[DFT (PBEsol)] orthorhombic Au3In (Pmmn), under biaxial strain of +1.5% in the (001) plane: cell volume per atom = 18 A^3/atom; vs measured: unstrained Au3In (Pmmn): volume 17.98 Å³/atom (diffraction)
[PET-OMAD-S (machine-learned potential)] cubic CaAg5 (F-43m): Voigt–Reuss–Hill shear modulus = 28.71 GPa, VRH-averaged elastic modulus E = 76.89 GPa, C11 = 108.1 GPa, C12 = 65.44 GPa, C44 = 35.00 GPa, max. Γ phonon freq. (computed cell) = 248.9 cm-1